Computed values

wadsleyite-type Zn2SiO4
functional: HSE
length of lattice vector a: 5.752 Å
length of lattice vector b: 11.53 Å
c-axis length: 8.433 Å
volumetric mass density: 5.295 g/cc
mean nearest-neighbor separation: 1.791 Å
distance from silicon to the closest atom in its first coordination shell: 1.635 Å
experimental value: a = 5.74, b = 11.507, c = 8.396 Å (diffraction, on the paper's own axes), density 5.34 g/cm³ (beta (modified spinel))

Ca2AgHgAs2 [P-6m2], on the lattice of Ca2AgAuAs2
functional: r2SCAN-L
mean density of states in a window of roughly ±0.2 eV centred on EF: 0.509 states/eV per atom

ordered MgZr0.5Ti0.5O3 [R3], +3% biaxial strain in the (11-20) plane, other dimensions held
functional: HSE
theoretical Eg (direct): 5.295 eV
median energy of optical transitions: 8.911 eV

Co2NiAl3 [P4/mmm]
functional: GGA-PBEsol
mean density of states in a window of roughly ±0.2 eV centred on EF: 0.566 states/eV per atom

ScMnTiSi2 [C2/m]
functional: GGA-PBEsol
volume: 14.9 Å³ per atom

Ca5Ga4Ge [P4/mmm], on the lattice of Ca5Ga4Sn
functional: r²SCAN
mean nearest-neighbor separation: 3.164 Å
average nearest-neighbor distance at the 14-coordinate Ge site: 3.413 Å

In6N2P3Sb [Pm]
functional: HSE
remark: doubtful: it includes the strain energy of another functional's geometry
ΔEf: -0.01 eV/atom

CuAl2O4 spinel, -0.5% uniaxial strain along [001]
functional: r²SCAN
remark: doubtful: the cells may differ in a second way, such as a distortion that only some of them made, so their differences needn't come from the stated change
mean density of states in a window of roughly ±0.4 eV centred on EF: 0.275 states/eV per atom
spin polarization ratio near the Fermi energy: -90.98 %
maximum local spin moment: 0.702 Bohr magnetons
energy relative to the unstrained structure: -6.620 meV per atom
longitudinal stress in uniaxial tension (+) or compression (−): 6.806 GPa

ScInPbBr6 [P312]
functional: GGA-PBEsol
length of lattice vector a: 7.333 Å
c-axis length: 6.727 Å
volumetric mass density: 4.487 g/cc
mean nearest-neighbor separation: 2.750 Å

ordered AlP0.4As0.6 [Imm2]
functional: r²SCAN
ΔEf: -0.67 eV/atom

Ca2Mo2NO5 [P4/mmm]
functional: r²SCAN
volume: 12.1 Å³ per atom

MgLa2CoC [P4/mmm]
functional: MACE-MPA-0 (machine-learned potential)
volume: 21.9 Å³ per atom